DFT results

When Ti$_{2}$Cr in Cmcm (at 2 GPa) is calculated with r²SCAN, the density of states N(E) averaged over approximately E$_{F}$ ± 0.2 eV is 1.293 states/eV per atom. When Li$_{4}$HgN$_{2}$ in R$\bar{3}$m is calculated with PET-OMAD-S (machine-learned potential), the frequency of the lowest Γ-point optical mode (negative values denote imaginary frequencies) is 159.6 cm^-1, the isotropic average of the lattice thermal conductivity tensor at 300 K is 5.263 W m-1 K-1, the lattice contribution to the thermal conductivity normal to the c axis at 300 K is 4.325 W m-1 K-1, the lattice contribution to the c-axis thermal conductivity at 300 K is 7.138 W m-1 K-1 and the average lattice thermal conductivity of the isotopically pure crystal at 300 K is 5.317 W m-1 K-1. When In$_{5}$AlAs$_{2}$Sb$_{4}$ in P3m1 ((0001) biaxial strain, ε$_{∥}$ = +2%, ε$_{⊥}$ = 0) is calculated with r²SCAN, the frequency of the lowest Γ-point optical mode (negative values denote imaginary frequencies) is 25.33 cm^-1. When NaCd$_{2}$ScSe$_{3}$S in Cm is calculated with PBEsol, the frequency of the lowest Γ-point optical mode (negative values denote imaginary frequencies) is 41.98 cm^-1, the one-third of the trace of the high-frequency dielectric tensor is 5.737 and the isotropically averaged refractive index n(λ → ∞) is 2.395. We ran r²SCAN on RbVSe$_{2}$ in I$\bar{4}$m2 and found that its atomic volume is 28.6 Å³ per atom. When HfScIn in P4/nmm is calculated with PBEsol, the bulk modulus B$_{0}$ is 78 GPa. When BeZn$_{3}$S$_{4}$ in I$\bar{4}$2m is calculated with PBEsol, the calculated electronic band gap is 2.74 eV. When Sr$_{2}$NF in Fd$\bar{3}$m is calculated with PBEsol (remark: doubtful), the hole effective mass (harmonic mean over directions) is 5.581 m0. We ran r²SCAN on In$_{2}$Al$_{4}$N$_{5}$P in P3m1 and found that its crystallographic density D$_{x}$ is 4.504 g/cm³, its mean nearest-neighbour distance is 1.952 Å, its unit-cell parameter a is 3.357 Å, its unit-cell parameter c is 16.57 Å and its In-site bond distance averaged over the first neighbor shell is 2.122 Å. We ran DSH on Mg$_{2}$SiO$_{4}$ in P$\bar{3}$m1 ((0001) biaxial strain, ε$_{∥}$ = +1.5%, ε$_{⊥}$ = 0) and found that its calculated E$_{g}$^dir is 8.599 eV. Measurements on unstrained Mg2SiO4 (forsterite, Pnma) find an optical gap of 7.5 eV (single crystal, onset of absorption, possibly excitonic, band gap may be higher, optical transmission). We ran LDA on Fe$_{2}$CoIr$_{6}$ in P$\bar{3}$1m (under biaxial strain of +4.5% in the (0001) plane) and found that its atomic volume is 13.8 Å³ per atom. We ran SOGGA on Pt$_{3}$In in I4/mmm and found that its density of states N(E) averaged over approximately E$_{F}$ ± 0.2 eV is 0.689 states/eV per atom. We ran PBEsol on Zr$_{2}$MoC$_{2}$N in P$\bar{3}$m1 and found that its elastic tensor component C$_{33}$ is 485.9 GPa, its elastic tensor component C$_{44}$ is 213.4 GPa, its direction-averaged Drude plasma frequency is 4.027 eV, its ab-plane unscreened plasma frequency is 4.155 eV, its ω$_{p}$ ∥ c is 3.758 eV and its directionally averaged resistivity–mean free path product is 14.07 10⁻¹⁶ Ω m². We ran r²SCAN on vacancy-ordered double perovskite Cs$_{2}$TiCl$_{6}$ and found that its formation enthalpy is -2.15 eV/atom. Experimentally, it has a formation enthalpy of -1797 kJ/mol. We ran PBEsol on CaLa$_{2}$VO$_{6}$ in R$\bar{3}$ and found that its atomic volume is 13.0 Å³ per atom. We ran rigid-ion Morse (force field) on CaSc2ZrO6 in R3 and found that its atomic volume is 12.6 Å³ per atom. We ran HSEsol on TiAl in P4/mmm (on the lattice of MnAl) (remark: without LO-TO splitting) and found that its highest Γ-point phonon frequency is 370 cm^-1. When ZrTaO$_{4}$F in P222$_{1}$ is calculated with HSE06+BSE, the ground-state direct-exciton binding energy is 0.893 eV and the real part of the complex refractive index at 589 nm with excitonic effects is 2.138. When TaRh2Al in P4/mmm is calculated with PBEsol+DMFT, the largest local d moment surviving at long times in the paramagnet is 0.000 μB, the max. d-shell μ$_{inst}$ is 1.186 μB and the mass enhancement m*/m is 1.039. We ran r²SCAN on Y$_{2}$SiS in I4$_{1}$/amd (remark: doubtful) and found that its bulk resistivity at room temperature is 32.9 μΩ cm. We ran HSE06 on MgZnO2 in P4/mmm (at 15 GPa) and found that its calculated E$_{g}$^dir is 5.264 eV. In the lab, MgZnO2 (alloy, P63mc) shows a band gap of 4.5 eV (film). When Ba2RhTaO6 in Fm-3m is calculated with LDA, the bulk modulus B$_{0}$ is 202 GPa. We ran r²SCAN on MgNi$_{2}$Al in P6$_{3}$/mmc and found that its density of states N(E) averaged over approximately E$_{F}$ ± 0.2 eV is 0.542 states/eV per atom. When AlCoMoNi in Pmmm is calculated with PBEsol+SOC, the net magnetization is 0.32 μB/atom.